Simulation summary

Crystal & Space group & Case & Theory & Result & experiment \\
\hline
Zn₂VSe₄ & I4̄ & - & DFT (PBEsol) & 589 nm reflectivity 36.58 %; n(589 nm) 3.827; absorption index k at 589 nm 0.915; n(193 nm) 1.974; absorption index k at 193 nm 1.787 & - \\
BaAg₂ & P6/mmm & - & DFT (PBEsol) & 589 nm reflectivity 60.89 %; n(589 nm) 1.643; absorption index k at 589 nm 3.133; absorption index k at 193 nm 1.379 & - \\
Sr₄CdInSi₂ & Pmm2 & 1 + 1 superlattice & revTPSS & 589 nm reflectivity 44.24 %; n(589 nm) 2.570; absorption index k at 589 nm 2.386; n(193 nm) 0.988; absorption index k at 193 nm 1.541 & - \\
TaZn₂Tl & P4/mmm & - & MGGAC & 589 nm reflectivity 51.81 %; n(589 nm) 4.197; absorption index k at 589 nm 2.798; n(193 nm) 1.436; absorption index k at 193 nm 3.141 & - \\
HfTiZr₂S₂Se₆ & Pm & 1 + 1 superlattice & r²SCAN0 & 589 nm reflectivity 31.71 %; n(589 nm) 3.575; absorption index k at 589 nm 0.092; n(193 nm) 2.630; absorption index k at 193 nm 1.796 & - \\
cubic perovskite LaAlO₃ & - & - & DSH & 589 nm reflectivity 10.87 %; n(589 nm) 1.983; absorption index k at 589 nm 0.000 & LaAlO3 (R-3c): refractive index 2 (at 1240 nm, spectroscopic ellipsometry) \\
V2Ru4ZnSi & P4/mmm & 1 + 1 superlattice & DFT (PBEsol) & 589 nm reflectivity 64.96 %; n(193 nm) 1.193; absorption index k at 193 nm 2.301 & - \\
InAl₂NAsP & Pm & 1 + 1 superlattice & revTPSS & 589 nm reflectivity 28.00 %; n(589 nm) 3.203; absorption index k at 589 nm 0.358; n(193 nm) 1.808; absorption index k at 193 nm 2.381 & - \\
ordered Mg₀.₅Cd₀.₅Te & Pmmn & 2 + 2 superlattice & r2SCAN meta-GGA & 589 nm reflectivity 36.89 %; n(589 nm) 4.040; absorption index k at 589 nm 0.450; n(193 nm) 1.678; absorption index k at 193 nm 2.353 & - \\
Hf₄GaSn & P4/mcc & 1 + 1 superlattice & LAK & 589 nm reflectivity 40.29 %; n(589 nm) 3.102; absorption index k at 589 nm 1.988; absorption index k at 193 nm 2.245 & - \\
Ti₃Nb₃Si₂ & P2₁/m & 2 + 2 superlattice & DFT (PBEsol) & 589 nm reflectivity 56.34 %; n(589 nm) 3.585; absorption index k at 589 nm 3.438; n(193 nm) 1.574; absorption index k at 193 nm 2.360 & - \\
PtMg3 & Pm-3m & - & r2SCAN meta-GGA & 589 nm reflectivity 84.82 %; n(589 nm) 0.816; absorption index k at 193 nm 1.542 & - \\